Task: estimate the hybrid DFT (HSE06) result for Cu substituting for Sn in SnZrCl6 (R-3) (1 in 4) (remark: doubtful: the cells may differ in a second way, such as a distortion that only some of them made, so their differences needn't come from the stated change).
Answer: a-axis length 6.729 Å, c 18.82 Å and volume change per atom 7.882 %

Task: estimate the PET-OMAD-S (machine-learned potential) result for Mo2W3Ge2Si8 (C2/m).
Answer: bulk modulus K 204 GPa

Task: estimate the r²SCAN+SOC result for the (010) surface of PtIr5Sc6 (Cmmm) (t_film = 19.9 Å).
Answer: γ_surf 2.10 J m⁻²

Task: estimate the SevenNet-0+D3(BJ) (machine-learned potential) result for Zn3Sr4F14 (P-62m).
Answer: volume 13.8 Å3/atom
Measurements on Zn3Sr4F14 (Cm) find a volume of 13.49 Å³/atom (294 K, diffraction).

Task: estimate the optPBE-vdW result for the (001) surface of PdGeBi (C2/m) (t_film = 15.0 Å) (remark: doubtful).
Answer: E_vac − E_F 4.28 eV

Task: estimate the DFT (LDA) result for a (001) film of Cr2TeO6 (about 9 Å thick, with S for the outermost O).
Answer: electron affinity 5.48 eV

Q: What does MACE-MPA-0 (machine-learned potential) give for TeO2 (Fdd2) (remark: doubtful: it relaxed to a cell whose proportions differ from the given one's by over 8%)?
A: The formation enthalpy is -1.20 eV per atom.
As measured, TeO2 (P43212) has a formation enthalpy of -322.7 kJ/mol (298.15 K).

Task: estimate the DFT (r2SCAN) result for a neutral Fe vacancy in wolframite-type FeVO4 (P2/c) (24-atom cell) (remark: not the ground state).
Answer: total magnetization of the cell 12 μ_B and highest spin moment of any atom 3.914 μ_B

Q: What does DFT (LDA) give for the (11-20) surface of Zn2MgSr (R-3m) (t_film = 6.9 Å)?
A: The γ_surf is 1.06 J m⁻².

Q: What does hybrid DFT (HSE06) give for the (010) surface of HfZn2O4 (Pbam) (t_film = 9.6 Å)?
A: The freestanding-film absorptance A(589 nm) is 0.000 % and the freestanding-film absorptance A(193 nm) is 5.189 %.

Task: estimate the DFT (r2SCAN) result for Au incorporated on the Cu sublattice (Au(Cu)) (site 1 of 2) in Cu3Co11 (P-6m2) (Au doping level: 11.1%).
Answer: density of states within about 0.4 eV of the Fermi energy 0.745 states/eV per atom, spin polarisation in the vicinity of the Fermi level -64.02 %, total magnetization of the cell 58.88 μ_B and highest spin moment of any atom 1.964 μ_B

Task: estimate the PET-OMat-S+D3(BJ) (machine-learned potential) result for a sheet of PbCdI4 (C2/m) (2 layers).
Answer: energy of cleavage 0.20 J m⁻²

Task: estimate the hybrid DFT (HSE06) result for a neutral O vacancy defect (Vac(O)) (next to 3 Sc and 1 Y) in Sc2Y4O9 (C2/m) (30-atom supercell).
Answer: calculated largest energy gap near the Fermi level 3.069 eV and calculated electronic gap between occupied and empty levels 2.146 eV

Task: estimate the DFT (r2SCAN) result for MnLa4OS6 (P63mc) (remark: not the ground state).
Answer: a-axis length 9.518 Å and c 6.855 Å
Measurements on it find a = 9.477, c = 6.825 Å (153 K, X-ray diffraction).

Q: What does DFT-PBEsol give for Al2Mo5Ti (R-3m)?
A: The density of states within about 0.4 eV of the Fermi energy is 1.111 states/eV per atom.

Q: What does SevenNet-0 (machine-learned potential) give for a neutral Ga vacancy defect (Vac(Ga)) (site 2 of 5) in Ga5InPAs5 (Pm) (24-atom host supercell, chemical potentials taken from the elemental phases)?
A: The formation energy is 2.07 eV.